DFT results

hexagonal Zn3K2CsSb3 (space group #193) by HSE06 -> calculated energy band gap 1.31 eV
Ce3GeC (space group Pm-3m) by r²SCAN -> calculated energy band gap 0.00 eV
rhombohedral WMnBa2O6 (space group #166) by r²SCAN -> calculated energy band gap 0.81 eV
HgBr2 (space group Pnma) by HSE06 -> calculated energy band gap 3.27 eV; vs observed: HgBr2 (Cmc21): band gap 3.3 eV